{"compound": "2H-GaSb", "method": "PBEsol", "volume [Å³ per atom]": 28.5}
{"compound": "Sr₂Li₂BiSbTe₆", "space_group": "P1̄, no. 2", "system": "2:2 superlattice", "method": "HSE06", "volume [Å³ per atom]": 32.4}
{"compound": "cesium bismuth telluride CsBiTe₂", "space_group": "R3m, no. 160", "method": "rMS-RPBEl", "volume [Å³ per atom]": 42.9}
{"compound": "Hf2Au2InGa", "space_group": "R3m", "system": "2 + 2 superlattice", "method": "r2SCAN", "volume [Å³ per atom]": 21.0}
{"compound": "Ti₂TaWMo₂Co₂", "space_group": "Pmm2, no. 25", "system": "1:1 superlattice", "method": "MACE-MPA-0 (machine-learned potential)", "volume [Å³ per atom]": 15.0}
{"compound": "silver gold fluoride AgAuF₄", "space_group": "Pmmn, no. 59", "system": "2:2 superlattice", "method": "rev-vdW-DF2", "volume [Å³ per atom]": 15.3, "lab value": "AgAuF4 (I4/mcm): volume = 15.12 Å³/atom (diffraction)"}
{"compound": "D022 TaAl₃", "method": "MS-PBEl", "volume [Å³ per atom]": 15.8, "lab value": "volume = 15.75 Å³/atom (293 K, diffraction)"}
{"compound": "magnesium scandium oxide MgSc₂O", "space_group": "R3̄m, no. 166", "method": "HSE06", "volume [Å³ per atom]": 17.2}
{"compound": "LaZnAlGaGe", "space_group": "P4mm, no. 99", "system": "1:1 superlattice", "method": "PBEsol", "volume [Å³ per atom]": 19.5}
{"compound": "LaCePt8", "space_group": "P4/mmm", "system": "1 + 1 superlattice", "method": "optPBE-vdW", "volume [Å³ per atom]": 19.4}
{"compound": "magnesium lanthanum carbide MgLa₂C₂", "space_group": "I4/mmm, no. 139", "method": "PET-OMAD-S (machine-learned potential)", "volume [Å³ per atom]": 20.9}
{"compound": "rock-salt YN", "method": "r2SCAN", "volume [Å³ per atom]": 14.7, "lab value": "volume = 14.65 Å³/atom (diffraction)"}